Computed values

compound	space group	case	theory	result	observed
GeSi2O6	C2	-	PBEsol	min. optical phonon freq. at Γ (imag. as negative) 119.5 1/cm	-
MoSTe	R3m	-	vdW-DF-cx	min. optical phonon freq. at Γ (imag. as negative) 161.5 1/cm	-
Pb2MgSe2Te	Imm2	-	MACE-MPA-0 (machine-learned potential)	min. optical phonon freq. at Γ (imag. as negative) -121.2 1/cm	-
nickel molybdenum phosphide (NiMoP2)	P63/mmc	+2.4% [0001] uniaxial strain, lateral dimensions fixed	PBE	min. optical phonon freq. at Γ (imag. as negative) 109.5 1/cm	-
Zn-Zr compound ZnZr2	I4/mmm	-	LDA	min. optical phonon freq. at Γ (imag. as negative) 113.1 1/cm	-
rhodium oxide (RhO2)	-	free-standing 2D crystal, ε_biax = -1% in plane	PBE	min. optical phonon freq. at Γ (imag. as negative) 456.4 1/cm	-
cadmium mercury zinc sulfide (CdHgZn2S4)	P3m1	-	PBE	min. optical phonon freq. at Γ (imag. as negative) 25.01 1/cm	-
PbYPS	P4/mmm	+2.4% (001) biaxial strain, out-of-plane dimension fixed	PBE	min. optical phonon freq. at Γ (imag. as negative) 54.49 1/cm	-
Hf-Pd compound HfPd2	I4/mmm	(001) plane strained biaxially by +2.4%	WC	min. optical phonon freq. at Γ (imag. as negative) 124.1 1/cm	-
tetragonal ZrO2	-	+4.5% shear, axes [001] and [100]	PET-OMat-S (machine-learned potential)	min. optical phonon freq. at Γ (imag. as negative) 94.25 1/cm	-
ScSbSeTe2	-	free-standing 2D crystal, ε_biax = -1.2% in plane	PET-OMAD-S (machine-learned potential)	min. optical phonon freq. at Γ (imag. as negative) 45.62 1/cm	-
GaAl2N3	P63mc	-	PBEsol	min. optical phonon freq. at Γ (imag. as negative) 88.25 1/cm; mean high-frequency relative permittivity 4.965; directionally averaged long-wavelength refractive index 2.228; extraordinary minus ordinary refractive index 0.043	GaAl2N3 (alloy, P63mc): refractive index = 2.176 (film, in the basal plane, prism coupling at 632.8 nm)
mercury gallium aluminum oxide (Hg2GaAlO4)	P-3m1	-	MACE-MPA-0 (machine-learned potential)	min. optical phonon freq. at Γ (imag. as negative) -93.43 1/cm	-
MoWS4	-	sheet, +6% biaxial strain in its plane	PBE	min. optical phonon freq. at Γ (imag. as negative) 128.9 1/cm	-
cobalt nickel silicide (Co2Ni3Si10)	I4/mmm	-	MACE-MPA-0 (machine-learned potential)	min. optical phonon freq. at Γ (imag. as negative) 87.95 1/cm	-
ordered Sn0.5Ge0.5Se	-	free-standing 2D crystal, uniaxial ε = -1% along the shortest lattice translation	LDA	min. optical phonon freq. at Γ (imag. as negative) 63.44 1/cm	-
Ba2RbPCl2	P-6m2	at the lattice parameters of CsBa2PCl2	PBE	min. optical phonon freq. at Γ (imag. as negative) 25.51 1/cm	-
NiZnSn2	P-3m1	-3% biaxial strain in the (0001) plane, other dimensions held	LDA	min. optical phonon freq. at Γ (imag. as negative) 154.2 1/cm	-
strontium zirconium titanium oxide (Sr3ZrTi2O9)	Cmmm	-	LDA	min. optical phonon freq. at Γ (imag. as negative) -179.0 1/cm	-
zinc antimonide (Zn3Sb2)	P42/nmc	-	PET-OMat-S (machine-learned potential)	min. optical phonon freq. at Γ (imag. as negative) -30.46 1/cm	-
molybdenum selenide (MoSe2)	-	free-standing 2D crystal	PBEsol	min. optical phonon freq. at Γ (imag. as negative) 168.1 1/cm	-
h-ScN	P63/mmc	-	PBE	min. optical phonon freq. at Γ (imag. as negative) 226.9 1/cm	-
alpha-B	R-3m	+3% [1-100] uniaxial strain, lateral dimensions fixed	PBEsol	min. optical phonon freq. at Γ (imag. as negative) 483.4 1/cm; mean high-frequency relative permittivity 9.507; directionally averaged long-wavelength refractive index 3.083	unstrained B (beta-rhombohedral, R-3m): electronic permittivity = 8.4 (polycrystal, short-wavelength side of the 21 um absorption band); unstrained B (β-B, R-3m): refractive index = 3.2 (at 1000 nm)
fluorite-type CoSi2	-	-	PBE	min. optical phonon freq. at Γ (imag. as negative) 325.1 1/cm	-